DFT results

SrSiCl6 [Fm-3m, no. 225], lattice parameters set to BaSiCl6 values by PBEsol+D3 (remark: doubtful) => directionally averaged hole effective mass (harmonic mean) 2.688 m_e
TeAsBr [P21/m, no. 11] by PET-OMat-S+D3(BJ) (machine-learned potential) => Hill-averaged shear modulus G_H 9.93 GPa, polycrystalline Young's modulus (Hill) 25.77 GPa, energy relative to the C2/m phase -2.78 meV per atom, Poisson's ratio from the Hill-averaged bulk and shear moduli 0.297
LuNiGa5 [P4/mmm], +4.5% biaxial strain in the (001) plane by GGA-PBEsol => density of states within about 0.2 eV of the Fermi energy 0.393 states/eV per atom, ΔE vs. the undeformed cell 32.77 meV per atom, ⟨σ_∥⟩ (tension positive) 6.620 GPa
YSc3Pd8Cu4 [Immm, no. 71], -1.5% [001] uniaxial strain by GGA-PBEsol => volume 15 Å³ per atom
hexagonal close-packed Ni, (10-10)-plane biaxial strain: -1% by MEAM (force field) => volume 11 Å³ per atom; vs expt.: unstrained Ni (Fm-3m): volume = 10.94 Å³/atom (diffraction)
Sc4Se [Cmce] by TM => density of states within about 0.2 eV of the Fermi energy 1.347 states/eV per atom
Ta3NbO10 [Cm, no. 8] by r²SCAN => volume 14 Å³ per atom
K2UO4 [I4/mmm, no. 139] by r²SCAN (remark: without LO-TO splitting) => maximum zone-center phonon frequency (no LO-TO splitting) 689 1/cm
SrMn2N3 [Cmcm, no. 63], (010)-plane biaxial strain: -2.25% by MACE-MPA-0 (machine-learned potential) => ΔE vs. the undeformed cell 5.352 meV per atom, ⟨σ_∥⟩ (tension positive) -2.848 GPa
TaVIr2 [I4mm, no. 107] by DFT-LDA => density of states within about 0.4 eV of the Fermi energy 0.951 states/eV per atom
Mg3ZnO4 [Pmmm], +1% biaxial strain in the (100) plane by PET-OMat-S+D3(BJ) (machine-learned potential) => volume 10 Å³ per atom
Co2Cu2Ni [P-1, no. 2], P-1 ordering, 50% unlike pairs by MACE-MPA-0 (machine-learned potential) => E − E(C2/m ordering) -13.52 meV per atom
TlNO2 [P3121, no. 152], (0001)-plane biaxial strain: -2.4% by MACE-MPA-0 (machine-learned potential) => ΔE vs. the undeformed cell 2.177 meV per atom, ⟨σ_∥⟩ (tension positive) -0.857 GPa
Ag5F4I [I4/m, no. 87] by MS0 (remark: doubtful: it includes the strain energy of another functional's geometry) => heat of formation -0.8 eV atom⁻¹
HfSn2PtTe8 [P2/m, no. 10] by r2SCAN+D3(BJ) => density of states within about 0.4 eV of the Fermi energy 0.352 states/eV per atom
Pb3O4 [Pbam] by HSE => length of lattice vector a 7.143 angstrom, unit-cell parameter b 9.945 angstrom, c lattice constant 3.438 angstrom, mass density 9.322 g/cm^3, mean distance to the closest neighbouring atom 2.204 angstrom, shortest bond length from O to its first coordination sphere 2.143 angstrom; vs expt.: Pb3O4 (minium, P42/mbc): density = 9100 kg/m³
MnRu2Sb [Fm-3m] by GGA-PBEsol => magnetic moment 1.0 μB per atom
InGaPAs [Pmm2], +1.6% biaxial strain in the (001) plane, other dimensions held by HSE => calculated band gap 0.9 eV
Sn2C9Si5 [R3m, no. 160] by GFN1-xTB (tight binding) (remark: doubtful: it relaxed to a cell whose proportions differ from the given one's by over 8%) => volume 12 Å³ per atom
HfNbSe2Te2 [C2/m, no. 12], (100)-plane biaxial strain: -0.5% by r2SCAN+rVV10 => length of lattice vector a 14.65 angstrom, unit-cell parameter b 3.670 angstrom, c lattice constant 6.423 angstrom, mass density 7.241 g/cm^3, mean distance to the closest neighbouring atom 2.692 angstrom, shortest bond length from Nb to its first coordination sphere 2.630 angstrom
RuPtAl2 [P4/mmm, no. 123] by PET-OMat-S (machine-learned potential) => heat of formation -0.9 eV atom⁻¹
Ta2Te3 [C2/m] by rev-vdW-DF2 => density of states within about 0.2 eV of the Fermi energy 0.468 states/eV per atom
Ag2CO3 [P21/m] by r²SCAN => length of lattice vector a 3.174 angstrom, unit-cell parameter b 9.659 angstrom, c lattice constant 4.907 angstrom, mass density 6.101 g/cm^3, mean distance to the closest neighbouring atom 1.599 angstrom, interaxial angle β in the conventional cell 93.63 deg; vs expt.: a = 4.852, b = 9.553, c = 3.255 Å (diffraction structure refinement, on the paper's own axes), density = 6.077 g/cm³ (monoclinic, 293 K)
Zn2Ge3 [C2/m, no. 12] by HSE => calculated band gap 0.0 eV